First-principles data

With GGA-PBE, we obtain for CrBaSe2 [Cmcm, orthorhombic] a heat of formation of -1.20 eV/atom. With r²SCAN, we obtain for ReGd2O5 [I4/m, tetragonal] a shear modulus G of 69 GPa and a Young's modulus of 181 GPa. With GGA-PBE, we obtain for Pt3TmB [I4mm, tetragonal] a volume per atom of 15.9 Å3/atom. Calculations on HfRu2Si [Fm-3m, cubic] with GGA-PBE yield a mass density of 11.46 g/cc and a cohesive energy of 6.87 eV/atom. Calculations on Ra2BiTaO6 [R-3] with HSE yield a heat of formation of -2.50 eV/atom. Experiment gives SrAlF5 (P21/c) a volume of 12.76 Å³/atom (295 K, diffraction). With r²SCAN, we obtain for SrAlF5 (strontium pentafluoroaluminate) [P21, monoclinic] a volume per atom of 12.1 Å3/atom. With GGA-PBE, we obtain for ordered LiI0.5Br0.5 [R3, rhombohedral] a volume per atom of 39.6 Å3/atom. Calculations on IrV8 [R-3, rhombohedral] (NM calculation) with r²SCAN yield a shear modulus G of 56.5 GPa and a Young's modulus of 156 GPa.